Simulation summary

Calculations on GaAlO3 (space group R3c) with GGA-PBEsol yield a lattice parameter along the a axis of 4.890 Å, a unit-cell edge length c of 13.20 Å, a ρ of 5.273 g/cm^3, a ⟨d_NN⟩ of 1.885 Å, a shortest bond length from Ga to its first coordination sphere of 1.916 Å and a first-shell Ga bond distance (max.) of 2.095 Å.
Calculations on Hf3N2O3 (space group Cmcm) (+2.25% strain applied along the [001] axis) with r2SCAN meta-GGA yield a lattice parameter along the a axis of 3.991 Å, a unit-cell edge length b of 10.44 Å, a unit-cell edge length c of 10.72 Å, a ρ of 9.095 g/cm^3, a ⟨d_NN⟩ of 2.076 Å and a shortest bond length from O to its first coordination sphere of 2.055 Å.
Calculations on NbMoN2 (space group P-6m2) (at a pressure of 10 GPa) with GGA-PBEsol yield a lattice parameter along the a axis of 2.865 Å, a unit-cell edge length c of 11.15 Å, a ρ of 9.086 g/cm^3, a ⟨d_NN⟩ of 2.156 Å, a shortest bond length from N to its first coordination sphere of 2.139 Å and a first-shell N bond distance (max.) of 2.189 Å.
With GGA-PBEsol, we obtain for ordered Ge0.5Si0.5O2 (space group C2) a lattice parameter along the a axis of 4.985 Å, a unit-cell edge length b of 8.915 Å, a unit-cell edge length c of 8.448 Å, a ρ of 2.915 g/cm^3, a ⟨d_NN⟩ of 1.650 Å and a lattice angle β of the conventional cell of 91.31 degrees.
Calculations on LiRuN (space group P63mc) (+1.6% biaxial strain in the (0001) plane) with GGA-PBEsol yield a lattice parameter along the a axis of 3.212 Å, a unit-cell edge length c of 8.437 Å, a ρ of 5.374 g/cm^3, a ⟨d_NN⟩ of 2.076 Å, a shortest bond length from Li to its first coordination sphere of 2.421 Å and a first-shell Li bond distance (max.) of 2.421 Å.
With GGA-PBE, we obtain for HfTi2VO8 (space group Pmmm) (-2% strain applied along the [001] axis) a lattice parameter along the a axis of 3.062 Å, a unit-cell edge length b of 6.569 Å, a unit-cell edge length c of 6.502 Å, a ρ of 5.753 g/cm^3, a ⟨d_NN⟩ of 1.966 Å and a shortest bond length from O to its first coordination sphere of 1.914 Å.
Calculations on Tl5VF9 (space group Pmc21) with PBE+U yield a lattice parameter along the a axis of 7.937 Å, a unit-cell edge length b of 11.42 Å and a unit-cell edge length c of 6.795 Å.
With GGA-PBEsol, we obtain for Ti2AlGaO6 (space group R3) (+1.5% biaxial strain in the (0001) plane) a lattice parameter along the a axis of 5.099 Å, a unit-cell edge length c of 13.32 Å, a ρ of 4.790 g/cm^3, a ⟨d_NN⟩ of 1.929 Å, a shortest bond length from O to its first coordination sphere of 1.886 Å and a first-shell O bond distance (max.) of 2.187 Å.
Calculations on AuCu3In4 (space group P3m1) with GGA-PBEsol yield a lattice parameter along the a axis of 3.220 Å, a unit-cell edge length c of 16.51 Å, a ρ of 9.490 g/cm^3 and a ⟨d_NN⟩ of 2.662 Å.
Calculations on Al2NP (space group P3m1) with GGA-PBE yield a lattice parameter along the a axis of 3.485 Å, a unit-cell edge length c of 5.798 Å, a ρ of 2.694 g/cm^3 and a ⟨d_NN⟩ of 2.037 Å.
Calculations on Fe2PtNi9 (space group P4/mmm) (biaxially strained by +2% in the (001) plane) with GGA-PBEsol yield a lattice parameter along the a axis of 3.602 Å, a unit-cell edge length c of 10.29 Å, a ρ of 10.39 g/cm^3, a ⟨d_NN⟩ of 2.461 Å, a shortest bond length from Ni to its first coordination sphere of 2.438 Å and a first-shell Ni bond distance (max.) of 2.557 Å.
With rev-vdW-DF2, we obtain for Ge4SiC3 (space group P3m1) a lattice parameter along the a axis of 3.251 Å, a unit-cell edge length c of 13.00 Å, a ρ of 4.949 g/cm^3 and a ⟨d_NN⟩ of 1.990 Å.
With r²SCAN+rVV10, we obtain for CuSn2ZnO4 (space group P4mm) (at a pressure of 8 GPa) a lattice parameter along the a axis of 3.735 Å, a unit-cell edge length c of 7.182 Å, a ρ of 7.131 g/cm^3, a ⟨d_NN⟩ of 2.011 Å, a shortest bond length from O to its first coordination sphere of 1.904 Å and a first-shell O bond distance (max.) of 2.148 Å.
Calculations on Pb6S5Se (space group P-3m1) with GGA-PBE yield a lattice parameter along the a axis of 4.272 Å, a unit-cell edge length c of 20.94 Å, a ρ of 7.438 g/cm^3, a ⟨d_NN⟩ of 3.014 Å, a shortest bond length from Se to its first coordination sphere of 3.086 Å and a first-shell Se bond distance (max.) of 3.086 Å.
With GGA-PBE, we obtain for Dy2Ni6Ge3 (space group P-62m) a lattice parameter along the a axis of 6.933 Å and a unit-cell edge length c of 4.040 Å.
Calculations on TiGeO4 (space group Cmmm) with GGA-PBEsol yield a lattice parameter along the a axis of 6.403 Å, a unit-cell edge length b of 6.429 Å, a unit-cell edge length c of 2.894 Å, a ρ of 5.144 g/cm^3, a ⟨d_NN⟩ of 1.912 Å and a shortest bond length from O to its first coordination sphere of 1.898 Å.
Calculations on In5GaNAs5 (space group Cm) (+1.5% uniaxial strain along [001]) with GGA-PBEsol yield a lattice parameter along the a axis of 15.21 Å, a unit-cell edge length b of 4.120 Å, a unit-cell edge length c of 9.884 Å, a ρ of 5.752 g/cm^3, a ⟨d_NN⟩ of 2.423 Å and a shortest bond length from N to its first coordination sphere of 1.987 Å.
Calculations on diamond cubic Si (space group Fd-3m) with r2SCAN meta-GGA yield a lattice parameter along the a axis of 5.440 Å, a ρ of 2.318 g/cm^3 and a ⟨d_NN⟩ of 2.356 Å. When Si (Fd-3m) is measured, a = 5.43 Å (cubic) and the density is 2.33 g/cm³ (cubic, 298 K).
Calculations on NiSn4 (space group Ccce) with GGA-PBEsol yield a lattice parameter along the a axis of 6.262 Å, a unit-cell edge length b of 11.42 Å, a unit-cell edge length c of 6.216 Å, a ρ of 7.971 g/cm^3 and a ⟨d_NN⟩ of 2.687 Å.
Calculations on Fe2PtPd3Ni6 (space group Pmm2) with GGA-PBE yield a lattice parameter along the a axis of 3.678 Å, a unit-cell edge length b of 3.720 Å, a unit-cell edge length c of 11.13 Å, a ρ of 10.66 g/cm^3 and a ⟨d_NN⟩ of 2.560 Å.
With GGA-PBEsol, we obtain for FeCo2Pt (space group Pmm2) a lattice parameter along the a axis of 2.627 Å, a unit-cell edge length b of 4.139 Å, a unit-cell edge length c of 4.391 Å, a ρ of 12.83 g/cm^3, a ⟨d_NN⟩ of 2.506 Å and a shortest bond length from Fe to its first coordination sphere of 2.470 Å.
Calculations on MgSiO3 (space group C2/m) with GGA-PBEsol yield a lattice parameter along the a axis of 10.69 Å, a unit-cell edge length b of 2.800 Å, a unit-cell edge length c of 6.336 Å, a ρ of 3.635 g/cm^3, a ⟨d_NN⟩ of 1.777 Å and a lattice angle β of the conventional cell of 104.8 degrees. Experimentally, MgSiO3 (enstatite, Pbca) has a density of 3.21 g/cm³ (theoretical density).
With rev-vdW-DF2, we obtain for SnSb2S2Te2 (space group R3m) (biaxially strained by -1.2% in the (0001) plane) a lattice parameter along the a axis of 4.111 Å, a unit-cell edge length c of 39.76 Å, a ρ of 5.835 g/cm^3, a ⟨d_NN⟩ of 2.859 Å, a shortest bond length from S to its first coordination sphere of 2.726 Å and a first-shell S bond distance (max.) of 3.144 Å.
With r²SCAN+rVV10, we obtain for NbWMo2Se8 (space group P-6m2) (+0.75% strain applied along the [1-100] axis) a lattice parameter along the a axis of 3.365 Å, a unit-cell edge length c of 26.05 Å, a ρ of 7.189 g/cm^3, a ⟨d_NN⟩ of 2.549 Å, a shortest bond length from Mo to its first coordination sphere of 2.538 Å and a first-shell Mo bond distance (max.) of 2.546 Å.
Calculations on copper diphosphide (space group P21/c) with GGA-PBE yield a lattice parameter along the a axis of 5.812 Å, a unit-cell edge length b of 4.832 Å, a unit-cell edge length c of 7.551 Å, a ρ of 4.259 g/cm^3, a ⟨d_NN⟩ of 2.230 Å and a lattice angle β of the conventional cell of 112.6 degrees. In the lab, it shows a = 5.8, b = 4.806, c = 7.526 Å (X-ray diffraction, on the paper's own axes) and a density of 4.2 g/cm³ (CuP2 type, 298 K).
Calculations on HfPtS2Se2 (space group Pm) (-3% strain applied along the [010] axis) with PBE+D3(BJ) yield a lattice parameter along the a axis of 5.852 Å, a unit-cell edge length b of 3.540 Å, a unit-cell edge length c of 5.991 Å, a ρ of 7.970 g/cm^3, a ⟨d_NN⟩ of 2.468 Å and a shortest bond length from Hf to its first coordination sphere of 2.474 Å.
Calculations on Ni11Ge2Se4 (space group P4mm) (biaxially strained by +2.4% in the (001) plane) with rev-vdW-DF2 yield a lattice parameter along the a axis of 3.688 Å, a unit-cell edge length c of 17.70 Å, a ρ of 7.633 g/cm^3, a ⟨d_NN⟩ of 2.390 Å, a shortest bond length from Ni to its first coordination sphere of 2.287 Å and a first-shell Ni bond distance (max.) of 2.619 Å.
With GGA-PBE, we obtain for Tm2Co3Al9 (space group Cmcm) a lattice parameter along the a axis of 12.68 Å, a unit-cell edge length b of 7.432 Å and a unit-cell edge length c of 9.253 Å.
Calculations on Hf5Al2C3 (space group R-3m) with GGA-PBE yield a lattice parameter along the a axis of 3.287 Å, a unit-cell edge length c of 51.12 Å, a ρ of 10.23 g/cm^3, a ⟨d_NN⟩ of 2.413 Å, a shortest bond length from Al to its first coordination sphere of 3.014 Å and a first-shell Al bond distance (max.) of 3.287 Å.
With r2SCAN meta-GGA, we obtain for Ge6SiC5 (space group Cm) a lattice parameter along the a axis of 11.82 Å, a unit-cell edge length b of 3.102 Å, a unit-cell edge length c of 9.601 Å, a ρ of 5.436 g/cm^3, a ⟨d_NN⟩ of 1.906 Å and a lattice angle β of the conventional cell of 114.6 degrees.
Calculations on InGaO3 (space group R-3) (biaxially strained by +1% in the (0001) plane) with r2SCAN meta-GGA yield a lattice parameter along the a axis of 5.291 Å, a unit-cell edge length c of 14.02 Å, a ρ of 6.817 g/cm^3, a ⟨d_NN⟩ of 1.998 Å, a shortest bond length from Ga to its first coordination sphere of 1.968 Å and a first-shell Ga bond distance (max.) of 2.081 Å.
With GGA-PBEsol, we obtain for GeSi2C2Sn (space group P3m1) (+1.6% strain applied along the [11-20] axis) a lattice parameter along the a axis of 3.483 Å, a unit-cell edge length c of 17.52 Å, a ρ of 4.848 g/cm^3, a ⟨d_NN⟩ of 2.037 Å, a shortest bond length from C to its first coordination sphere of 1.864 Å and a first-shell C bond distance (max.) of 2.172 Å.